Computed values

Calculations on trigonal PbSi2CGe2 (P3m1) (keeping the SnSi2CGe2 lattice) with GGA-PBEsol (remark: doubtful) yield a density of states N(E) averaged over approximately EF ± 0.2 eV of 0.282 states/eV per atom. Experimentally, unstrained MnSi (B20, P213) has an ordered moment of 0.4 μB (for Mn, approximate, low-temperature helical phase). With revTPSS, we obtain for B20 MnSi (P2_13) (ε_biax = +1% in the (001) plane) a density of states N(E) averaged over approximately EF ± 0.2 eV of 0.528 states/eV per atom, a spin polarization ratio near the Fermi energy of -71.62 % and a max. atomic spin moment ms of 1.060 Bohr magnetons. With rev-vdW-DF2, we obtain for NbWS4 (P-6m2) a density of states N(E) averaged over approximately EF ± 0.2 eV of 0.433 states/eV per atom. Calculations on L12 AuAg3 (Pm-3m) with WC yield a density of states N(E) averaged over approximately EF ± 0.2 eV of 0.261 states/eV per atom. Calculations on orthorhombic PtGe2 (Pnnm) with GGA-PBE yield a density of states N(E) averaged over approximately EF ± 0.2 eV of 0.372 states/eV per atom. Calculations on orthorhombic NbRh (Pmma) (uniaxial ε_[010] = +2%, ε⊥ = 0) with SCAN yield a density of states N(E) averaged over approximately EF ± 0.2 eV of 0.968 states/eV per atom and an average Fermi velocity of 4.005 10⁵ m/s. Calculations on FePtCdPb (P4mm) (on the lattice of FeNiCdPb) with GGA-PBEsol yield a density of states N(E) averaged over approximately EF ± 0.2 eV of 0.966 states/eV per atom, an average Fermi velocity of 2.641 10⁵ m/s, a spin polarization ratio near the Fermi energy of -65.42 % and a max. atomic spin moment ms of 2.393 Bohr magnetons. With GGA-PBE, we obtain for a two-dimensional crystal of MoReS4 a density of states N(E) averaged over approximately EF ± 0.2 eV of 0.547 states/eV per atom. Calculations on orthorhombic ordered W0.8Mo0.2 (Fmmm) (ε_biax = -1.5% in the (100) plane) with GGA-PBE yield a density of states N(E) averaged over approximately EF ± 0.2 eV of 0.498 states/eV per atom, an E_strain of 11.94 meV/atom and a mean in-plane stress σ∥ (positive = tensile) of -7.988 GPa. Experiment gives GaP (F-43m) a shear modulus of 56 GPa (polycrystal, 298 K). Experiment gives GaP (zincblende, F-43m) a Young's modulus of 142.9 GPa (isotropic polycrystal average). Calculations on rock-salt GaP (Fm-3m) with RPBE yield a density of states N(E) averaged over approximately EF ± 0.2 eV of 0.569 states/eV per atom, an average Fermi velocity of 7.755 10⁵ m/s, a Hill-averaged shear modulus GH of 29.87 GPa, an isotropic Young's modulus in the Voigt–Reuss–Hill (VRH) scheme of 80.28 GPa and an energy relative to the Pa-3 phase of 235.6 meV/atom. With GGA-PBEsol, we obtain for Ru4CuAl5 (P-6m2) (on the lattice of Ag4CuAl5) a density of states N(E) averaged over approximately EF ± 0.2 eV of 0.686 states/eV per atom. Calculations on tetragonal Li2Ag3 (I4/mmm) (biaxially strained by +2.4% in the (001) plane, cell otherwise fixed) with r²SCAN (remark: doubtful: the k-mesh, or the interpolation on it, may be too coarse) yield a density of states N(E) averaged over approximately EF ± 0.2 eV of 0.269 states/eV per atom. Calculations on orthorhombic C3Si5 (Amm2) with GGA-PBE yield a density of states N(E) averaged over approximately EF ± 0.2 eV of 0.242 states/eV per atom. With r²SCAN, we obtain for a sheet of CrAsSe4 a density of states N(E) averaged over approximately EF ± 0.2 eV of 0.274 states/eV per atom, a spin polarization ratio near the Fermi energy of 2.19 % and a max. atomic spin moment ms of 2.562 Bohr magnetons. With GGA-PBEsol, we obtain for monoclinic ordered PdNiGe0.5Si1.5 (Pm) (ε_biax = +3% in the (001) plane) a density of states N(E) averaged over approximately EF ± 0.2 eV of 0.263 states/eV per atom, an E_strain of 15.11 meV/atom and a mean in-plane stress σ∥ (positive = tensile) of 6.055 GPa. Calculations on cubic TaRu3 (Pm-3m) (keeping the TaCo3 lattice) with r²SCAN yield a density of states N(E) averaged over approximately EF ± 0.2 eV of 0.762 states/eV per atom and an average Fermi velocity of 6.796 10⁵ m/s. With GGA-PBEsol, we obtain for orthorhombic Mn2Fe3Co3 (Pmm2) (under uniaxial strain of +3.6% in the [100] direction) (remark: doubtful) a density of states N(E) averaged over approximately EF ± 0.2 eV of 1.263 states/eV per atom, a spin polarization ratio near the Fermi energy of 14.22 %, a max. atomic spin moment ms of 1.825 Bohr magnetons, an E_strain of 14.21 meV/atom and a uniaxial tensile stress (negative in compression) of 12.12 GPa. Experiment gives Ba2MnMoO6 (Fm-3m) an ordered moment of 3.87 μB (for Mn, in a non-collinear model, at 1.5 K, by neutron diffraction, on a powder). Calculations on tetragonal Ba2MnMoO6 (P4/mmm) with PW91 yield a density of states N(E) averaged over approximately EF ± 0.2 eV of 0.257 states/eV per atom, a spin polarization ratio near the Fermi energy of -15.32 % and a max. atomic spin moment ms of 3.282 Bohr magnetons. With GGA-PBEsol, we obtain for cubic La3Pb (Pm-3m) a density of states N(E) averaged over approximately EF ± 0.2 eV of 1.454 states/eV per atom. With r²SCAN, we obtain for tetragonal TiHfCN (P4/mmm) a density of states N(E) averaged over approximately EF ± 0.2 eV of 0.295 states/eV per atom and an average Fermi velocity of 6.747 10⁵ m/s. Calculations on orthorhombic CoIrGeSi (Pmm2) with MS2 yield a density of states N(E) averaged over approximately EF ± 0.2 eV of 0.408 states/eV per atom, an average Fermi velocity of 4.172 10⁵ m/s and a max. atomic spin moment ms of 0.808 Bohr magnetons. With r2SCAN+rVV10, we obtain for Fe2PtCo (Pmmm) a density of states N(E) averaged over approximately EF ± 0.2 eV of 0.804 states/eV per atom, an average Fermi velocity of 3.549 10⁵ m/s, a spin polarization ratio near the Fermi energy of -67.32 % and a max. atomic spin moment ms of 3.026 Bohr magnetons. With LDA, we obtain for tetragonal SnVGe2 (P-4m2) (keeping the SnSiGe2 lattice) a density of states N(E) averaged over approximately EF ± 0.2 eV of 0.789 states/eV per atom, an average Fermi velocity of 2.419 10⁵ m/s, a spin polarization ratio near the Fermi energy of 57.68 % and a max. atomic spin moment ms of 0.701 Bohr magnetons. Calculations on orthorhombic PbGe9 (Imm2) (uniaxial ε_[100] = -4.5%, ε⊥ = 0) with GGA-PBEsol yield a density of states N(E) averaged over approximately EF ± 0.2 eV of 0.095 states/eV per atom, an E_strain of 18.05 meV/atom and a uniaxial tensile stress (negative in compression) of -5.181 GPa.